First-principles data

compound; space group; system; functional; remark; result; experiment
orthorhombic ordered FeSn0.25Ge1.75; Amm2; biaxial ε∥ = -1%, (100) plane; SevenNet-l3i5 (machine-learned potential); -; "strain energy per atom 1.706 meV atom⁻¹; average in-plane stress (tensile positive) -1.821 GPa"; -
AuIn2Sb2; P-1; -1.5% biaxial strain in the (001) plane; PET-OMAD-S (machine-learned potential); -; volume 24 Å3/atom; -
hexagonal Ru7B3; P63mc; biaxial ε∥ = +2%, (10-10) plane; r²SCAN; -; theoretical Eg 0.0 eV; unstrained Ru7B3 (P63mc): band gap = 0 eV (a metal, no gap)
Ga3AlN4; P3m1; -0.75% uniaxial strain along [0001]; PBE; -; ⟨ε⊥⟩ 0.141 %; -
monoclinic PtPd3Ge2Si2; Pm; P = 2 GPa; r²SCAN; -; volume 15 Å3/atom; -
Mo6SiAs; Pm-3; -; PBE; -; "density 9.406 g/cm3; average distance from each atom to its closest neighbor 2.521 Å; lattice parameter along the a axis 4.930 Å; ⟨dNN⟩ (Mo site, 14-fold coordination) 2.865 Å"; -
Mo4S6TeSe; -; sheet, +3% biaxial strain in its plane; PBEsol; doubtful; ionization energy 5.9 eV; -
scheelite-type lutetium vanadate; -; -; PET-MAD-S 1.6 (machine-learned potential); -; volume 11 Å3/atom; LuVO4 (I41/amd): volume = 12.80 Å³/atom (298 K, diffraction)